Computed values

hexagonal GaPt₄Y (space group P6/mmm, hexagonal) was studied in DFT (r2SCAN), where its magnetic moment equals 0.00 Bohr magnetons per atom.
Within an optimally tuned hybrid (PBE-based, with a spin-orbit correction), triclinic InTl₃RbF₇ (space group P1, triclinic) is found to have a computed lowest direct band gap minus fundamental band gap from the optimally tuned hybrid of 0.24 eV.
Within DFT (PBE), tetragonal Ca₅As₂Te (space group I4/mcm, tetragonal) is found to have a ρ_calc of 3.44 g/cm^3, a cohesive energy (E_coh) of 3.36 eV per atom and a DOS at EF of 0.21 per eV per atom.
YCuSi (space group P63/mmc) was studied in DFT (PBE), where its mean atomic volume equals 18.7 Å^3/atom. Measurements on YCuSi (P63/mmc) find a volume of 18.49 Å³/atom (diffraction).
Within DFT (r2SCAN), orthorhombic AlCdLu (space group Imma, orthorhombic) is found to have a mean atomic volume of 20.9 Å^3/atom.
rhombohedral Pt₂CoNiO₆ (space group R3, rhombohedral) was studied in r²SCAN+U, where its site magnetic moment (max.) equals 2.55 μ_B, its μ_0M_s equals 0.11 T and its magnetic energy difference ΔE = E_other − EFM (lowest-energy other order) equals -23 meV per magnetic atom.
monoclinic BiLa₄O₄Br (space group C2/c, monoclinic) was studied in DFT (r2SCAN), where its mean atomic volume equals 22.4 Å^3/atom.
Within DFT (r2SCAN), monoclinic Ag₄P₂O₇ (space group C2, monoclinic) is found to have a ρ_calc of 5.56 g/cm^3 and a cohesive energy (E_coh) of 4.30 eV per atom. In the lab, Ag4P2O7 (phase not stated) shows a density of 5.306 g/cm³ (280.7 K).